DFT results

| crystal | symmetry | case | theory | remark | result | expt. |
|---|---|---|---|---|---|---|
| hexagonal lanthanum yttrium oxide LaYO3 | P-6m2, hexagonal | biaxially strained by -0.8% in the (0001) plane | r2SCAN meta-GGA | - | me* 0.55 mₑ | - |
| hexagonal Nb-Cr-Pt compound NbCrPt6 | P-6m2, hexagonal | - | DFT (PBEsol) | - | Debye characteristic temperature from elastic data 307.4 K | - |
| trigonal VHf3S4Te4 | P3m1, trigonal | strained +3.6% in shear between [11-20] and [0001] | HSE06 hybrid DFT | - | magnetic moment 0.14 Bohr magnetons per atom | - |
| rhombohedral PbSrPBr | R3m, rhombohedral | +0.5% uniaxial deformation along [1-100] | HSE06 hybrid DFT | - | calculated smallest valence-to-conduction band gap at the same k-point 1.981 eV | - |
| tetragonal Ag-Cd compound AgCd5 | I4/mcm, tetragonal | - | PET-MAD-S 1.6 (machine-learned potential) | - | ΔHf 0.00 eV per atom | - |
| C11H12FAtN4O3 | P1 | - | r2SCAN+D3(BJ) | doubtful: the cell isn't fully relaxed | atomic volume 10.1 Å³/atom | - |
| Au5Zn3 | P4/mmm | - | MACE-MPA-0 (machine-learned potential) | - | ΔHf -0.18 eV per atom | - |
| high-pressure clinoenstatite (MgSiO3) | - | biaxially strained by -1% in the (100) plane | DD-RSH-CAM | - | calculated band gap Eg 9.02 eV | unstrained MgSiO3 (enstatite, Pbca): band gap 8.8 eV (300 K, normal-incidence specular reflectance) |
| Pt4NiCu5 | P4/mmm | +2% biaxial strain in the (001) plane | vdW-DF-cx | - | magnetic moment 0.04 Bohr magnetons per atom | - |
| triclinic C10H8N2O2S | P-1, triclinic | - | optB88-vdW | - | calculated band gap Eg 2.03 eV | - |
| rhombohedral RaSiCl6 | R-3, rhombohedral | - | PET-MAD-S 1.6 (machine-learned potential) | - | atomic volume 25.3 Å³/atom | - |
| hexagonal Hf-Zr-Cu-Ga compound HfZrCu2Ga2 | P-6m2, hexagonal | P-6m2 chemical order, 75% hetero-pairs | HSE06 hybrid DFT | doubtful: it includes the strain energy of another functional's geometry | ΔHf -0.46 eV per atom | - |
| trigonal ZrSi4C5 | P3m1, trigonal | - | DFT (PBEsol) | without LO-TO splitting | highest optical phonon frequency at Γ 882 1/cm | - |
| ZrIr2Co | P4/mmm | -3.6% biaxial strain in the (100) plane | DFT (PBEsol) | - | atomic volume 13.8 Å³/atom | - |
| rhombohedral KNbO3 | R3m, rhombohedral | biaxially strained by -3% in the (11-20) plane | SCAN+rVV10 | - | atomic volume 12.4 Å³/atom | unstrained KNbO3 (P4mm): volume 12.98 Å³/atom (diffraction) |
| monoclinic C5H4Br2OS2 | C2/c, monoclinic | - | MACE-MPA-0+D3(BJ) (machine-learned potential) | - | lowest optical phonon frequency at Γ (imaginary shown as negative) 35.17 1/cm | - |